{"formula": "In2BN3", "sg": "P3m1", "xc": "PET-OMAD-S (machine-learned potential)", "mean atomic volume [A^3/atom]": 12}
{"formula": "Li2TaNbO6", "sg": "R3", "case": "at 12 GPa", "xc": "DFT-PBEsol", "relative volume variation [%]": -10.41}
{"formula": "Ga2Al3As3Sb2", "sg": "R3m", "xc": "DFT-PBEsol", "mean atomic volume [A^3/atom]": 25}
{"formula": "TlCrS2", "sg": "R3m", "xc": "PW91", "mean atomic volume [A^3/atom]": 22, "experimental value": "volume = 19.80 Å³/atom (diffraction)"}
{"formula": "Ge2SiN4", "sg": "Cc", "case": "-1.2% (001) biaxial strain", "xc": "DFT-PBEsol", "a-axis lattice constant [Å]": 6.648, "b-axis length [Å]": 9.335, "c-axis lattice parameter [Å]": 5.793, "ρ [g/cm³]": 5.169, "average nearest-neighbour interatomic distance [Å]": 1.774, "minimum distance from Ge to its nearest neighbors [Å]": 1.813}
{"formula": "MgZnHf2O6", "sg": "R3", "xc": "GW (G0W0@PBE)", "calculated bandgap [eV]": 5.6}
{"formula": "Fe2CoPd", "sg": "P4/mmm", "case": "-4.5% biaxial strain in the (001) plane, other dimensions held", "xc": "DFT-PBE", "average nearest-neighbour interatomic distance [Å]": 2.454, "minimum distance from Co to its nearest neighbors [Å]": 2.398, "d_max from Co to its first coordination shell [Å]": 2.624}
{"formula": "rocksalt BaTe", "xc": "HSEsol", "calculated lowest direct bandgap [eV]": 2.677}
{"formula": "BaSrRu2O6", "sg": "Imm2", "case": "-2% (001) biaxial strain", "xc": "DFT (LDA)", "d_max from Ru to its first coordination shell [Å]": 1.965, "lattice strain Δd/d_0 of the (001) planes [%]": 1.814}
{"formula": "ordered Sn0.5Ge0.5O2", "sg": "P21/c", "case": "+0.5% (001) biaxial strain", "xc": "DFT-PBEsol", "E(ε) − E(0) [meV atom⁻¹]": 0.430, "half-trace of the in-plane stress tensor (compression negative) [GPa]": 1.625}
{"formula": "anti-NiAs-type NbN", "xc": "DFT-PBEsol", "remark": "doubtful: it includes the strain energy of another functional's geometry", "energy relative to the WC-type phase [meV atom⁻¹]": 12.88}
{"formula": "ordered Mg0.25Cd0.75O", "sg": "P3m1", "xc": "HSE06@PBE", "calculated bandgap [eV]": 1.4}
{"formula": "tolbachite (CuCl2)", "case": "sheared by +4.5% between the [100] and [010] axes", "xc": "rev-vdW-DF2", "highest spin moment of any atom [Bohr magnetons]": 0.475, "E(ε) − E(0) [meV atom⁻¹]": 1.383, "shear stress τ [GPa]": 0.444, "experimental value": "unstrained CuCl2 (monoclinic layered, C2/m): ordered moment = 0.5 μB (for Cu, 2 K, neutron powder diffraction)"}
{"formula": "ordered InAs0.6Sb0.4", "sg": "C2", "xc": "PBE+D3", "remark": "doubtful: it includes the strain energy of another functional's geometry", "formation enthalpy [eV atom⁻¹]": -0.2}
{"formula": "ZrWGe", "sg": "Ima2", "xc": "DFT (LDA)", "near-Fermi-level density of states (DOS, window half-width ≈ 0.2 eV) [states/eV per atom]": 0.523}
{"formula": "NiAs2", "sg": "Fm-3m", "case": "+1.5% uniaxial strain along [110]", "xc": "DFT-PBE", "mean atomic volume [A^3/atom]": 17, "experimental value": "unstrained NiAs2 (Pnnm): volume = 16.29 Å³/atom (diffraction)"}